Computed values

We ran HSE06 hybrid DFT on WNi2Ga [P4/mmm] (remark: doubtful: it includes the strain energy of another functional's geometry) and found that its ΔH<sub>f</sub> is -0.10 eV atom⁻¹.
When MgPb<sub>4</sub>SSe<sub>4</sub> [I4/m] ((001) plane strained biaxially by -0.5%) is calculated with HSE06 hybrid DFT, the harmonic average of the effective mass of holes over crystal directions is 0.210 m₀, the strain energy is 0.622 meV/atom and the mean in-plane normal stress in the tension-positive convention is -0.702 GPa.
We ran optB86b-vdW on the copper indium gallium selenide CuInGa<sub>4</sub>Se<sub>8</sub> [P-42m] (remark: doubtful: it includes the strain energy of another functional's geometry) and found that its ΔH<sub>f</sub> is -0.52 eV atom⁻¹.
When TiRhCoGe [R3m] (+1.6% biaxial strain in the (0001) plane) is calculated with DFT (PBEsol), the ε<sub>⊥</sub> (normal to the (0001) plane) is -1.261 %.
We ran r2SCAN meta-GGA on the iron indium oxide FeInO<sub>4</sub> [P2<sub>1</sub>/c] (constrained to the RuInO<sub>4</sub> lattice) and found that its mean nearest-neighbour distance is 1.913 angstrom and its mean Fe-site bond distance (CN = 6) is 1.917 angstrom.
When the beryllium cadmium sulfide BeCd<sub>3</sub>S<sub>4</sub> [I-42m] (uniaxially strained by +1% along [110]) is calculated with r2SCAN meta-GGA, the harmonic average of the effective mass of holes over crystal directions is 0.449 m₀, the strain energy is 0.403 meV/atom and the uniaxial tensile stress (negative in compression) is 0.677 GPa.
We ran OFR2 on Sc6AlGaO [P4/nmm] (remark: doubtful: it includes the strain energy of another functional's geometry) and found that its ΔH<sub>f</sub> is -0.96 eV atom⁻¹.
When intermetallic Mg<sub>3</sub>In<sub>2</sub>Pb<sub>3</sub> [Immm] is calculated with PET-OMAD-S (machine-learned potential), the VRH shear modulus G is 8.21 GPa, the modulus of elasticity (Hill average) is 23.07 GPa, the Poisson's ratio ν<sub>H</sub> in the Hill approximation is 0.406, the longitudinal acoustic velocity (polycrystalline average) is 2.612 km s⁻¹, the aggregate shear-wave velocity V<sub>S</sub> is 1.041 km s⁻¹ and the elastic Debye temperature θ<sub>D</sub> is 119.5 K.
When intermetallic Lu<sub>3</sub>Co<sub>2</sub>Zn [P4/mmm] is calculated with PET-OMat-S (machine-learned potential), the atomic volume is 18.8 Å³/atom.
When intermetallic AgIn<sub>5</sub> [I4/mcm] is calculated with DFT (PBEsol), the stiffness matrix element C44 is 4.60 GPa, the Poisson's ratio ν<sub>H</sub> in the Hill approximation is 0.406, the longitudinal acoustic velocity (polycrystalline average) is 2.867 km s⁻¹, the aggregate shear-wave velocity V<sub>S</sub> is 1.139 km s⁻¹ and the elastic Debye temperature θ<sub>D</sub> is 132.8 K.
When intermetallic Sc<sub>3</sub>In<sub>5</sub> [Cmmm] is calculated with DFT (PBEsol), the lowest optical-branch frequency at the BZ center (negative for an imaginary mode) is 54.62 cm^-1.
When palladium (Pd) [Fm-3m] is calculated with DFT (PBEsol), the atomic volume is 14.6 Å³/atom. Experimentally, it has a volume of 14.71 Å³/atom (diffraction).
We ran MACE-MPA-0 (machine-learned potential) on Co2PtPd8 [C2/m] (remark: without LO-TO splitting) and found that its highest-frequency Γ mode without LO–TO splitting is 198 cm^-1.
When W2SSe2Te [P3m1] (+0.8% biaxial strain in the (0001) plane) is calculated with r2SCAN+D3(BJ), the atomic volume is 21.3 Å³/atom.
We ran r2SCAN meta-GGA on strontium yttrium tantalate (Sr<sub>2</sub>YTaO<sub>6</sub>) [P2<sub>1</sub>/c] (pressurized to 12 GPa) and found that its calculated lowest direct bandgap is 4.602 eV. In experiments on Sr2YTaO6 (P21/c) at ambient pressure, the optical gap is 4.7 eV (at room temperature, from the onset of optical absorption).
When Ba2I3Br [P-3m1] is calculated with r2SCAN meta-GGA, the ΔH<sub>f</sub> is -2.19 eV atom⁻¹.